First-principles data

When LuGeTe₃ (P3̄1m, trigonal) is calculated with SevenNet-0+D3(BJ) (machine-learned potential), the bulk modulus K is 30 GPa. We ran rVV10 on Pt₂Sn₂S₄TeSe₃ (Cm, monoclinic) and found that its bulk modulus K is 40 GPa. When NiSi (P213) is measured, the bulk modulus is 161 GPa (powder, diamond anvil cell XRD at room temperature). We ran PBEsol on B20 NiSi and found that its bulk modulus K is 200 GPa. When Al₂ScB₆ (P6/mmm, hexagonal) is calculated with PET-OMat-S (machine-learned potential), the bulk modulus K is 207 GPa. We ran PBEsol on Hg₂Pb₃SeTe₄ (R3̄m, rhombohedral) and found that its bulk modulus K is 51 GPa. When Ga₃In₂N₅ (Imm2, orthorhombic) is calculated with r2SCAN, the bulk modulus K is 168 GPa. When CuInBi (P63mc) is calculated with PET-OMat-S (machine-learned potential), the bulk modulus K is 51 GPa. We ran HSE06 on VAl₃Fe₆Si₂ (Cmmm, orthorhombic) and found that its bulk modulus K is 242 GPa. We ran PBEsol on Zn₂SiGePAs₃ (P1, triclinic) and found that its bulk modulus K is 75 GPa. We ran MACE-MPA-0 (machine-learned potential) on AgCaO₂ (C2/m, monoclinic) (remark: doubtful) and found that its bulk modulus K is 87 GPa. We ran PBEsol on Ga₄SbAsBi₂ (I4̄, tetragonal) and found that its bulk modulus K is 50 GPa. We ran PET-OMat-S (machine-learned potential) on W₃NbTi₂N₆ (R3, rhombohedral) and found that its bulk modulus K is 325 GPa.